DFT results

compound, symmetry, case, theory, remark, result, experiment
WRuN2, P3m1, -, PET-MAD-S 1.6 (machine-learned potential), -, lowest optical phonon at the zone centre (negative if imaginary) -96.26 cm⁻¹, -
Cl4F4HfZr, P2, -, SevenNet-l3i5+D3(BJ) (machine-learned potential), -, lowest optical phonon at the zone centre (negative if imaginary) 36.02 cm⁻¹, -
MoP, P63/mmc, -, DFT (LDA), -, lowest optical phonon at the zone centre (negative if imaginary) 182.7 cm⁻¹, -
SnTiSe4, P-3m1, -, DFT (LDA), -, lowest optical phonon at the zone centre (negative if imaginary) 31.38 cm⁻¹, -
Bi2Se2Te, -, "2D sheet, biaxially strained in plane by +1%", MACE-MPA-0+D3(BJ) (machine-learned potential), -, lowest optical phonon at the zone centre (negative if imaginary) 40.98 cm⁻¹, -
InN6Sc5, Cm, -, PET-OMAD-S (machine-learned potential), -, lowest optical phonon at the zone centre (negative if imaginary) 127.6 cm⁻¹, -
Al8CoY2, P4/mmm, -, DFT (PBE), -, lowest optical phonon at the zone centre (negative if imaginary) 108.7 cm⁻¹, -
MoO5W, Amm2, -, CHGNet 0.3.0 (machine-learned potential), -, lowest optical phonon at the zone centre (negative if imaginary) -65.13 cm⁻¹, -
tetragonal SiS2, I-42d, "+1.5% biaxial strain in the (001) plane, other dimensions held", PET-OMat-S (machine-learned potential), -, lowest optical phonon at the zone centre (negative if imaginary) 103.6 cm⁻¹, -
SrNbO3, Pm-3m, at 20 GPa, DFT (PBEsol), -, lowest optical phonon at the zone centre (negative if imaginary) 131.5 cm⁻¹, -
AsGaInSb, P3m1, -, PET-MAD-S 1.6 (machine-learned potential), -, lowest optical phonon at the zone centre (negative if imaginary) 47.56 cm⁻¹, -
Ti3Pt3GeSi2, P-6, -, SevenNet-0 (machine-learned potential), -, lowest optical phonon at the zone centre (negative if imaginary) 29.41 cm⁻¹, -
CuO2Sn, P4mm, -, PBE+D3(BJ), doubtful: it relaxed to a cell whose proportions differ from the given one's by over 8%, lowest optical phonon at the zone centre (negative if imaginary) 148.2 cm⁻¹, -
B4Co2FeNi, Pm, -, PET-OMat-S (machine-learned potential), -, lowest optical phonon at the zone centre (negative if imaginary) 185.4 cm⁻¹, -
wurtzite ZnS, P63mc, -, DFT (PBEsol), -, lowest optical phonon at the zone centre (negative if imaginary) 69.09 cm⁻¹; mean electronic relative permittivity 6.013, ZnS (phase not stated): electronic permittivity = 5.1 (from n squared)
rutile HfO2, -, ε_biax = -1.5% in the (001) plane, DFT (PBE), -, lowest optical phonon at the zone centre (negative if imaginary) 94.49 cm⁻¹, -
NZr, P63/mmc, uniaxial strain ε = -2% along [1-100], DFT (r2SCAN), -, lowest optical phonon at the zone centre (negative if imaginary) 174.7 cm⁻¹, -
HgPbSeTe, R3m, -, PET-MAD-S 1.6 (machine-learned potential), -, lowest optical phonon at the zone centre (negative if imaginary) 43.32 cm⁻¹, -
Li2ZnOSe, P4/mmm, -, PBE+U, -, lowest optical phonon at the zone centre (negative if imaginary) -32.81 cm⁻¹, -
AsPtSr, P63/mmc, -, DFT (PBE), -, lowest optical phonon at the zone centre (negative if imaginary) 48.29 cm⁻¹, -
cubic SnTe, -, "ε_biax = +2.25% in the (0001) plane, all other strains zero", PET-OMat-S (machine-learned potential), -, lowest optical phonon at the zone centre (negative if imaginary) 37.84 cm⁻¹, -
O7ScSi2Y, C2, uniaxial strain ε = +2% along [100], DFT (PBEsol), -, lowest optical phonon at the zone centre (negative if imaginary) 117.8 cm⁻¹; mean electronic relative permittivity 3.471; long-wavelength refractive index (mean over directions) 1.863, -
SeSnTe, -, 2D sheet, DFT (PBE), -, lowest optical phonon at the zone centre (negative if imaginary) 22.81 cm⁻¹, -
HgMgSeTe, R3m, -, DFT (PBE), -, lowest optical phonon at the zone centre (negative if imaginary) 33.13 cm⁻¹, -
Cu3Pd3Sn2, R3m, -, PET-OMat-S (machine-learned potential), -, lowest optical phonon at the zone centre (negative if imaginary) 33.43 cm⁻¹, -
AlCoMoTi, Pmmm, "ε_biax = +3% in the (010) plane, all other strains zero", DFT (PBE), -, lowest optical phonon at the zone centre (negative if imaginary) 103.9 cm⁻¹, -
scrutinyite-type O2Sn, -, uniaxial strain ε = -2.25% along [100], DFT (r2SCAN), -, lowest optical phonon at the zone centre (negative if imaginary) 146.1 cm⁻¹; mean electronic relative permittivity 4.194; long-wavelength refractive index (mean over directions) 2.048, "unstrained O2Sn (P42/mnm): electronic permittivity = 4.05 (average over crystal directions); unstrained O2Sn (rutile, P42/mnm): refractive index = 2.006"
Mg3P2, Pn-3m, ε_biax = +0.75% in the (111) plane, SevenNet-0 (machine-learned potential), -, lowest optical phonon at the zone centre (negative if imaginary) 74.56 cm⁻¹, -
Ga4SSeTe2, P3m1, -, MACE-MPA-0+D3(BJ) (machine-learned potential), -, lowest optical phonon at the zone centre (negative if imaginary) 22.74 cm⁻¹, -
ReO3-type O3W, -, uniaxial strain ε = -1% along [001], DFT (PBE), -, lowest optical phonon at the zone centre (negative if imaginary) -316.2 cm⁻¹, -
CdHgSTe, P3m1, uniaxial strain ε = -0.5% along [0001], DFT (PBE), -, lowest optical phonon at the zone centre (negative if imaginary) 22.82 cm⁻¹, -
GaN, -, ε_biax = +3% in the (0001) plane, DFT (PBE), -, lowest optical phonon at the zone centre (negative if imaginary) 136.8 cm⁻¹; mean electronic relative permittivity 6.385; long-wavelength refractive index (mean over directions) 2.527, "unstrained GaN (wurtzite, P63mc): electronic permittivity = 5.35 (high-frequency), refractive index = 2.35 (at 1000 nm)"